First-principles data

Within BLYP, intermetallic Ti4RuFe3 in I4/mmm (-2.25% biaxial strain in (001), no Poisson relaxation) is found to have a theoretical band gap of 0.00 eV.
ZrICl in P1 (ordered Cm structure) was studied in SOGGA11-X, where its theoretical band gap equals 2.36 eV.
As measured, unstrained InAs (F-43m) has a band gap of 0.36 eV. InAs (indium arsenide) in P63mc (fixed InSb cell) was studied in DFT (LDA), where its theoretical band gap equals 0.00 eV.
In4Ga3N2As5 in R3m was studied in hybrid DFT (HSE06), where its theoretical band gap equals 0.00 eV.
Within WC, intermetallic Hf3Zr3CoBi2 in P-62m is found to have a theoretical band gap of 0.00 eV.
Within hybrid DFT (HSE06), intermetallic La12CoAuIn4 in P-62m is found to have a theoretical band gap of 0.00 eV.
Within DD-r²SCANH, Pb2HfSnO6 in P4/mmm is found to have a theoretical band gap of 4.02 eV.
Sn2Ta2O7 (tin tantalum oxide) in C2/m (biaxial ε∥ = +3%, (001) plane) was studied in hybrid DFT (HSE06), where its theoretical band gap equals 2.76 eV.
Within DFT (PBEsol), Sc2ZrNiCu2Al3 in Amm2 (biaxial ε∥ = +0.75%, (100) plane) is found to have a theoretical band gap of 0.00 eV.
C4H12Br4CuN2 in C2/c (P = 9 GPa) was studied in HISS, where its theoretical band gap equals 2.33 eV.
Ca4Au4Si3Ge in R3 was studied in v2-sregTM, where its theoretical band gap equals 0.00 eV.
Within hybrid DFT (HSE06), antifluorite Mg2C is found to have a theoretical band gap of 1.43 eV.
Within hybrid DFT (HSE06), HfWZr2Si4 (hafnium tungsten zirconium silicide) in Pmm2 is found to have a theoretical band gap of 0.00 eV.
intermetallic MgZrPd2 in P4/mmm was studied in HSE03, where its theoretical band gap equals 0.00 eV.
CsTlHg2Sb2 (cesium thallium mercury antimonide) in P-3m1 was studied in hybrid DFT (HSE06), where its theoretical band gap equals 0.00 eV.
Within hybrid DFT (HSE06), intermetallic Ba2SnIn in Cm (uniaxial [100] strain of -4.5%) is found to have a theoretical band gap of 0.00 eV.